DFT results

| compound | space group | functional | maximum Pourbaix decomposition energy per Ni atom at pH 0 from 1.23 to 1.8 V [eV] |
|---|---|---|---|
| NiO3Yb | P2_1/c | derived from a Pourbaix diagram (r²SCAN+U, with tabulated energies of ions and oxides) | 2.68 |